First-principles data

| formula | space group | system | measured | functional | remark | result |
|---|---|---|---|---|---|---|
| SiO2 | I-4, tetragonal | point defect V_O[0] (site 1 of 2), 36 atoms/cell | undoped SiO2 (hexagonal, P3121): band gap 8.9 eV (direct) | HSE06@PBE | - | calculated widest gap near the Fermi level 6.884 eV; calculated gap between filled and empty levels 6.884 eV |
| gamma-CuBr | F-43m | - | volume 23.09 Å³/atom (diffraction) | GGA-PBEsol | - | volume 21.8 Å³/atom |
| Mo3Sn | - | (0001)-oriented film, approximately 9 Å thick, with Cd on the outermost Sn sites | - | LDA | - | work function 5.23 eV |
| Fe2Co5 | C2/m, monoclinic | - | - | MACE-MPA-0 (machine-learned potential) | - | shear modulus (Hill average) 53.48 GPa; Young's modulus (Hill average) 144.1 GPa; Poisson's ratio (Hill average) 0.347; longitudinal speed of sound in a polycrystal 5.189 km/s; transverse speed of sound in a polycrystal 2.509 km/s; elastic Debye temperature 373.6 K |
| Co2Cu | P2/m | (001) surface, 18.2 Å film | - | GGA-PBE | - | net moment 1.11 μB/atom |
| MgZnSn2O6 | R3 | - | - | MACE-MPA-0 (machine-learned potential) | - | elastic constant C44 43.07 GPa; Poisson's ratio (Hill average) 0.326; longitudinal speed of sound in a polycrystal 6.131 km/s; transverse speed of sound in a polycrystal 3.113 km/s; elastic Debye temperature 456.3 K |
| ReSTe | F-43m | - | volume 21.19 Å³/atom (diffraction) | SevenNet-0 (machine-learned potential) | - | volume 22.8 Å³/atom |
| Li2MnCoAs2 | P-4m2, tetragonal | - | - | PET-OMat-S (machine-learned potential) | - | volume 14.8 Å³/atom |
| (10-10)-oriented wurtzite ZnS surface | P6_3mc, hexagonal | 6.6 Å thin film | bulk ZnS (2H, P63mc): band gap 3.91 eV (2 K, gap at Gamma) | GGA-PBE | - | calculated smallest direct gap 2.443 eV |
| ordered HgSe0.5Te0.5 | R3m, rhombohedral | - | - | GGA-PBE | doubtful: it includes the strain energy of another functional's geometry | energy of formation -0.20 eV/atom |
| ordered Si0.125Ge0.875 | Cm, monoclinic | point defect V_Ge[0] (site 6 of 7), 32 atoms/cell | - | LDA | - | density of states within about 0.4 eV of the Fermi level 0.158 states/eV per atom |
| Mg3SSe2 | I-4m2 | (100) surface, 8.3 Å film | - | PBE+D3(BJ) | - | electron affinity 3.44 eV |
| ordered GaTe0.5Se0.5 | R3m, rhombohedral | 2D sheet, 3 ML | GaTe0.5Se0.5 (alloy, monoclinic, C2/m): band gap 1.8 eV (nanostructure, photoluminescence) | HSE06@PBE | - | calculated smallest direct gap 1.242 eV |
| α-quartz GeO2 | P3_121, trigonal | - | band gap 6.6 eV (hexagonal, quartz type) | HSEsol | - | calculated smallest direct gap 4.907 eV |
| MgGeO2 | Pnma | (001) surface, 15.1 Å film | - | r²SCAN | - | ionization energy 5.44 eV |
| Ga3AlN4 | P3m1 | neutral Ga vacancy (site 2 of 3), 32-atom cell, from the pure elements | - | SevenNet-l3i5 (machine-learned potential) | - | defect formation energy 7.09 eV |